PBE+D3 run on GaInAs2 in Amm2 finished: calculated E_gap = 0.00 eV [experiment: Ga0.5In0.5As (alloy, F-43m): band gap 0.75 eV]
GGA-PBEsol run on Ni2AsSb in P-6m2, neutral As self-interstitial (As_i), 32-atom cell, chemical potentials of the pure elements finished: formation enthalpy = 2.92 eV
r²SCAN run on anti-CdI2-type tantalum hemicarbide, (10-10) facet, film 10.7 angstroms in thickness finished: specific surface energy = 3.85 J/m²
GGA-PBE run on hexagonal close-packed nickel, (11-20) facet, film 7.5 angstroms in thickness (remark: doubtful) finished: density of states N(E) averaged over approximately EF ± 0.2 eV = 1.689 states/eV per atom
GGA-PBEsol run on LiPd2Sn in Fm-3m, (110) surface, 8.9 Å film finished: E_vac − EF = 4.34 eV
GGA-PBE run on MoWSe2S2 in P3m1, Br replacing Se (Br_Se) (next to 3 W), 1 in every 8 substituted (remark: doubtful: it includes the strain energy of another functional's geometry) finished: energy of substitution = 1.56 eV
GGA-PBEsol run on SnMo3, slab model of the (0001) surface, thickness ~9 Å, Cd replacing the outermost Sn atoms finished: calculated E_gap = 0.00 eV
GGA-PBE run on titanium monosilicide in Cmmm, (010) facet, film 12.6 angstroms in thickness finished: density of states N(E) averaged over approximately EF ± 0.2 eV = 0.689 states/eV per atom
PBE0 run on β-InSe in P63/mmc finished: calculated max. energy gap near EF = 1.833 eV, calculated energy gap between occupied and unoccupied states = 1.833 eV [experiment: band gap 1.34 eV (single crystal, 17 K, optical absorption edge)]
optB88-vdW run on TaSiC2 in R3m, (11-20) facet, film 8.0 angstroms in thickness finished: density of states N(E) averaged over approximately EF ± 0.2 eV = 0.240 states/eV per atom
GGA-PBE run on Ti2ZrN3 in I4/mmm, neutral N vacancy (V_N) (next to 2 Ti and 4 Zr), 30-site supercell finished: density of states N(E) averaged over approximately EF ± 0.4 eV = 0.428 states/eV per atom
r²SCAN run on ThCr2Si2-type Ru2BaAs2, neutral Ru vacancy (V_Ru), 25-site supercell finished: density of states N(E) averaged over approximately EF ± 0.4 eV = 0.441 states/eV per atom